Computed values

Calculations on NbRe₂ (space group No. 139) with DFT (r2SCAN) yield an electronic DOS in a window of about ±0.2 eV centered on the Fermi energy of 0.695 states/eV per atom, a mean Fermi velocity ⟨vF⟩ of 6.542 10⁵ m/s, a direction-averaged ωp of 7.813 eV, an intraband plasma energy for polarisation parallel to the basal plane of 8.124 eV, a Drude plasma frequency for light polarized along c of 7.152 eV and a ρ × λ (directional average) of 6.175 10⁻¹⁶ Ω m².
With DFT-PBEsol, we obtain for AlB2-type TaB2 (space group P6/mmm) (-3% biaxial strain in the (11-20) plane) an electronic DOS in a window of about ±0.2 eV centered on the Fermi energy of 0.299 states/eV per atom, a mean Fermi velocity ⟨vF⟩ of 9.227 10⁵ m/s, a direction-averaged ωp of 9.319 eV, a ρ × λ (directional average) of 5.796 10⁻¹⁶ Ω m², a strain energy per atom of 36.28 meV atom⁻¹ and an average in-plane stress (σxx + σyy)/2 (tensile > 0) of -22.56 GPa.
With DFT-PBE, we obtain for Mo₃Al (space group No. 71) an electronic DOS in a window of about ±0.2 eV centered on the Fermi energy of 0.752 states/eV per atom and a mean Fermi velocity ⟨vF⟩ of 3.782 10⁵ m/s.
Calculations on C15 CaNi₂ (space group No. 227) with DFT (r2SCAN) yield an electronic DOS in a window of about ±0.2 eV centered on the Fermi energy of 0.879 states/eV per atom.
With revPBE, we obtain for ZrVC (space group No. 160) (on the lattice of ZrTiC) an electronic DOS in a window of about ±0.2 eV centered on the Fermi energy of 0.924 states/eV per atom and a mean Fermi velocity ⟨vF⟩ of 2.696 10⁵ m/s.
With DFT-PBEsol, we obtain for YAu₂ (space group No. 139) (on the lattice of ScAu2) an electronic DOS in a window of about ±0.2 eV centered on the Fermi energy of 0.332 states/eV per atom and a mean Fermi velocity ⟨vF⟩ of 6.825 10⁵ m/s.
Calculations on HfZrCSi (space group No. 123) with DFT-PBEsol yield an electronic DOS in a window of about ±0.2 eV centered on the Fermi energy of 0.184 states/eV per atom, a mean Fermi velocity ⟨vF⟩ of 4.301 10⁵ m/s, a Voigt–Reuss–Hill shear modulus of 95.30 GPa, a Hill Young's modulus EH of 238.8 GPa, a C11 of 287.9 GPa and a C12 of 140.1 GPa.
With DFT-PBEsol, we obtain for RuIrNiAl₃ (space group No. 99) an electronic DOS in a window of about ±0.2 eV centered on the Fermi energy of 0.272 states/eV per atom, a Voigt–Reuss–Hill shear modulus of 120.1 GPa, a Hill Young's modulus EH of 303.1 GPa, a C11 of 346.8 GPa, a C12 of 146.6 GPa and a C13 of 137.3 GPa.
Calculations on zinc-blende SnGe (+1.6% biaxial strain in the (001) plane) with DFT-PBEsol yield an electronic DOS in a window of about ±0.2 eV centered on the Fermi energy of 0.057 states/eV per atom, a Voigt–Reuss–Hill shear modulus of 30.03 GPa, a Hill Young's modulus EH of 74.80 GPa, a strain energy per atom of 3.370 meV atom⁻¹, an average in-plane stress (σxx + σyy)/2 (tensile > 0) of 1.153 GPa and a Poisson's ratio (Voigt–Reuss–Hill average) of 0.245.
With DFT-PBEsol, we obtain for rutile PtO₂ (space group No. 136) an electronic DOS in a window of about ±0.2 eV centered on the Fermi energy of 0.491 states/eV per atom.
Calculations on delta-TiH₂ (+2% biaxial strain in the (001) plane) with DFT-PBEsol yield an electronic DOS in a window of about ±0.2 eV centered on the Fermi energy of 0.432 states/eV per atom, a direction-averaged ωp of 3.126 eV, an intraband plasma energy for polarisation parallel to the basal plane of 3.094 eV, a Drude plasma frequency for light polarized along c of 3.187 eV, a ρ × λ (directional average) of 14.14 10⁻¹⁶ Ω m² and a basal-plane ρλ of 14.37 10⁻¹⁶ Ω m².
Calculations on fluorite-type PtSn₂ (space group No. 225) (+1.5% uniaxial strain along [111]) with DFT (LDA) yield an electronic DOS in a window of about ±0.2 eV centered on the Fermi energy of 0.354 states/eV per atom and a mean Fermi velocity ⟨vF⟩ of 8.755 10⁵ m/s.
With DFT (r2SCAN), we obtain for Hf2Au (space group I4/mmm) (+2.4% biaxial strain in the (001) plane, other dimensions held) an electronic DOS in a window of about ±0.2 eV centered on the Fermi energy of 0.347 states/eV per atom, a mean Fermi velocity ⟨vF⟩ of 4.961 10⁵ m/s, a direction-averaged ωp of 3.583 eV, an intraband plasma energy for polarisation parallel to the basal plane of 3.878 eV, a Drude plasma frequency for light polarized along c of 2.904 eV and a ρ × λ (directional average) of 23.47 10⁻¹⁶ Ω m².
With DFT-PBE, we obtain for Ti₃Ni₂ (space group No. 164) an electronic DOS in a window of about ±0.2 eV centered on the Fermi energy of 1.235 states/eV per atom, a spin polarization near the Fermi level of 21.82 % and a highest spin moment of any atom of 0.693 μB.
With DFT-PBEsol, we obtain for MoP (space group No. 187) an electronic DOS in a window of about ±0.2 eV centered on the Fermi energy of 0.383 states/eV per atom, a mean Fermi velocity ⟨vF⟩ of 6.318 10⁵ m/s, a direction-averaged ωp of 5.547 eV, an intraband plasma energy for polarisation parallel to the basal plane of 5.249 eV, a Drude plasma frequency for light polarized along c of 6.098 eV and a ρ × λ (directional average) of 11.07 10⁻¹⁶ Ω m².
Calculations on B2 TiRu (+3% biaxial strain in the (110) plane, other dimensions held) with DFT-PBE yield an electronic DOS in a window of about ±0.2 eV centered on the Fermi energy of 0.264 states/eV per atom, a mean Fermi velocity ⟨vF⟩ of 6.572 10⁵ m/s, a strain energy per atom of 37.25 meV atom⁻¹ and an average in-plane stress (σxx + σyy)/2 (tensile > 0) of 12.63 GPa.
With r²SCAN+D3(BJ)-ATM, we obtain for HfWCN (space group P3m1) an electronic DOS in a window of about ±0.2 eV centered on the Fermi energy of 0.368 states/eV per atom and a mean Fermi velocity ⟨vF⟩ of 3.642 10⁵ m/s.
With DFT-PBEsol, we obtain for Ta (space group Im-3m) (at 8 GPa) an electronic DOS in a window of about ±0.2 eV centered on the Fermi energy of 1.255 states/eV per atom and a mean Fermi velocity ⟨vF⟩ of 6.398 10⁵ m/s.
Calculations on hcp Mg (at 2 GPa) with DFT (LDA) (remark: doubtful) yield an electronic DOS in a window of about ±0.2 eV centered on the Fermi energy of 0.342 states/eV per atom.
With MS2, we obtain for rock-salt YSb (space group No. 225) an electronic DOS in a window of about ±0.2 eV centered on the Fermi energy of 0.136 states/eV per atom.
In the lab, unstrained Al (Fm-3m) shows a plasma energy of 14.98 eV, a plasma energy of 15.2 eV (from fit of measured dielectric function to free-electron model, optical) and a product of resistivity and mean free path of 7.6 10⁻¹⁶ Ω m² (single crystal, by Fuchs' model, residual resistivity against thickness). Calculations on face-centered cubic Al (+1.6% biaxial strain in the (111) plane, other dimensions held) with DFT (r2SCAN) yield an electronic DOS in a window of about ±0.2 eV centered on the Fermi energy of 0.365 states/eV per atom, a mean Fermi velocity ⟨vF⟩ of 15.28 10⁵ m/s, a direction-averaged ωp of 12.38 eV, an intraband plasma energy for polarisation parallel to the basal plane of 12.43 eV, a Drude plasma frequency for light polarized along c of 12.29 eV and a ρ × λ (directional average) of 5.294 10⁻¹⁶ Ω m².
With revPBE, we obtain for Ta₂CoNi (space group No. 47) (on the lattice of W2CoNi) an electronic DOS in a window of about ±0.2 eV centered on the Fermi energy of 0.823 states/eV per atom and a mean Fermi velocity ⟨vF⟩ of 4.379 10⁵ m/s.
Calculations on CsCl-type LiAg (space group No. 221) (+1% biaxial strain in the (110) plane) with DFT (r2SCAN) yield an electronic DOS in a window of about ±0.2 eV centered on the Fermi energy of 0.276 states/eV per atom, a mean Fermi velocity ⟨vF⟩ of 10.75 10⁵ m/s, a direction-averaged ωp of 7.676 eV, a ρ × λ (directional average) of 9.902 10⁻¹⁶ Ω m², a strain energy per atom of 0.534 meV atom⁻¹ and an average in-plane stress (σxx + σyy)/2 (tensile > 0) of 0.589 GPa.
Calculations on Ti₂CN (space group No. 160) with DFT (r2SCAN) yield an electronic DOS in a window of about ±0.2 eV centered on the Fermi energy of 0.381 states/eV per atom, a mean Fermi velocity ⟨vF⟩ of 4.282 10⁵ m/s, a direction-averaged ωp of 4.205 eV, an intraband plasma energy for polarisation parallel to the basal plane of 4.137 eV, a Drude plasma frequency for light polarized along c of 4.338 eV and a ρ × λ (directional average) of 12.99 10⁻¹⁶ Ω m².